Computed values

- CsAgH₂ [R3̄m]: PET-OMat-S (machine-learned potential) E_form 0.32 eV atom⁻¹
- Hg₃S₂Se [P3̄m1]: PBEsol D(E) averaged from about 0.2 eV below to about 0.2 eV above EF 0.427 states/eV per atom
- TaW₄Nb₃ [Cmmm], shear strain of +2.25% between the [001] and [010] directions: PBE D(E) averaged from about 0.2 eV below to about 0.2 eV above EF 0.698 states/eV per atom, strain energy per atom 2.729 meV atom⁻¹, shear component of the stress tensor 2.311 GPa
- zinc silicon nitride [P6̄m2], under 3 GPa pressure: PBE+rVV10L calculated E_gap 0.00 eV
- ScInO3 [P63/mmc], at 3 GPa: PBEsol average volume per atom 12.6 Å³ per atom
- orthorhombic LaInO3 [Pnma], +1.5% uniaxial strain along [010]: HSE06@PBE calculated E_gap 3.99 eV
- defect chalcopyrite zinc thiogallate: HSE06@PBE calculated minimum direct energy gap 3.522 eV
- Ta₄VN₅ [P6̄m2], biaxially strained by -0.8% in the (0001) plane: r2SCAN D(E) averaged from about 0.2 eV below to about 0.2 eV above EF 0.045 states/eV per atom, strain energy per atom 3.609 meV atom⁻¹, average in-plane stress (σxx + σyy)/2 (tensile > 0) -6.710 GPa
- Ge₄Si₅C₃ [P3m1], under 4 GPa pressure: PBE (remark: doubtful) D(E) averaged from about 0.4 eV below to about 0.4 eV above EF 0.144 states/eV per atom
- Li5MoNAs2 [P4/mmm]: MACE-MPA-0 (machine-learned potential) arithmetic mean of the Voigt and Reuss shear moduli 36.22 GPa, isotropic Young's modulus in the Voigt–Reuss–Hill (VRH) scheme 90.80 GPa, C11 85.73 GPa, C12 34.81 GPa, C13 34.53 GPa, C33 212.9 GPa
- Fe₇Co₄Ni₃ [P4/mmm]: PBE average volume per atom 11.5 Å³ per atom
- YScGaN3 [P3m1]: PET-OMAD-S+D3(BJ) (machine-learned potential) C44 84.59 GPa, Poisson's ratio (Hill) 0.303, longitudinal sound speed in the polycrystalline material 7.203 km/s, polycrystalline transverse sound velocity 3.828 km/s, elastic Debye temperature θD 567.6 K
- NaCrTeS₄ [P2/m]: r2SCAN (remark: doubtful: it includes the strain energy of another functional's geometry) E_form -0.66 eV atom⁻¹
- Al₃Sb₂As [P3m1]: r2SCAN+D3(BJ) E_form -0.32 eV atom⁻¹
- Ca2OsO4 [Cmce]: r2SCAN crystal density 6.207 g cm⁻³, mean nearest-neighbour distance 2.080 angstrom, a 12.52 angstrom, cell parameter along the b axis 5.346 angstrom, c-axis lattice parameter 5.346 angstrom, ⟨dNN⟩ (Os site, 6-fold coordination) 1.999 angstrom
- GdRh3B [Pm-3m]: LDA net spin moment 1.40 μB per atom; vs lab value: saturation moment per atom 1.374 μB (cubic perovskite, ceramic, 2 K, isothermal magnetisation)
- HfZrN₂ [P6̄m2], (112̄0)-plane biaxial strain: +3%, cell clamped out of plane: PBE (remark: doubtful) mean Fermi velocity ⟨vF⟩ 4.474 10⁵ m/s, strain energy per atom 38.08 meV atom⁻¹
- rutile tin dioxide [P4₂/mnm], uniaxial [001] strain of -3%: PBEsol lowest optical phonon frequency at Γ (imaginary shown as negative) 95.24 cm-1
- AgZn2InSe4 [Cm]: PBE a 14.01 angstrom, cell parameter along the b axis 4.173 angstrom, c-axis lattice parameter 7.264 angstrom, crystal density 5.306 g cm⁻³, mean nearest-neighbour distance 2.516 angstrom, angle β between the conventional lattice vectors a and c 99.45 °
- Al2CS [R3m], -2.4% biaxial strain in the (0001) plane: PBE lowest optical phonon frequency at Γ (imaginary shown as negative) 142.6 cm-1, mean electronic dielectric constant ε∞ 7.004
- TaTi₃N₄ [P3̄m1]: PET-OMat-S (machine-learned potential) E_form -1.38 eV atom⁻¹
- InGa₃B₄O₁₂ [R32], biaxially strained by -0.8% in the (0001) plane: MACE-MPA-0+D3(BJ) (machine-learned potential) average volume per atom 9.5 Å³ per atom
- MgCu₆Zn [P4/mmm], (110)-plane biaxial strain: +1.6%, cell clamped out of plane: PBEsol+D3(BJ) D(E) averaged from about 0.2 eV below to about 0.2 eV above EF 0.297 states/eV per atom
- ZrOs2 [P63/mmc], +1.2% biaxial strain in the (0001) plane: r2SCAN D(E) averaged from about 0.4 eV below to about 0.4 eV above EF 0.885 states/eV per atom, strain energy per atom 6.730 meV atom⁻¹, average in-plane stress (σxx + σyy)/2 (tensile > 0) 5.100 GPa
- willemite-II Si3N4 [I-43d], +2% biaxial strain in the (001) plane: PBEsol average volume per atom 9.8 Å³ per atom; vs lab value: unstrained Si3N4 (P63/m): volume 10.39 Å³/atom (200 K, diffraction)
- NbMoN2 [P-3m1], +3% biaxial strain in the (0001) plane: TPSS D(E) averaged from about 0.2 eV below to about 0.2 eV above EF 0.480 states/eV per atom
- CoNiGeSi [Pmm2], biaxially strained by -2.4% in the (010) plane: AM05 average volume per atom 11.5 Å³ per atom
- SrLaInO₄ [I4mm]: PBE me* 0.37 mₑ
- VFe2P2 [Pbcm]: PBE E_form -0.55 eV atom⁻¹
- calcite-type vanadium borate: PBEsol average volume per atom 8.8 Å³ per atom; vs lab value: volume 8.64 Å³/atom (diffraction)
- cubic perovskite barium zirconate, biaxially strained by +2.4% in the (110) plane: HSE06@PBE calculated E_gap 4.70 eV; vs lab value: unstrained BaZrO3 (Pm-3m): band gap 5.1 eV (powder, UV-vis diffuse reflectance)
- β-tin [I4₁/amd]: TPSS D(E) averaged from about 0.2 eV below to about 0.2 eV above EF 0.481 states/eV per atom, mean Fermi velocity ⟨vF⟩ 12.74 10⁵ m/s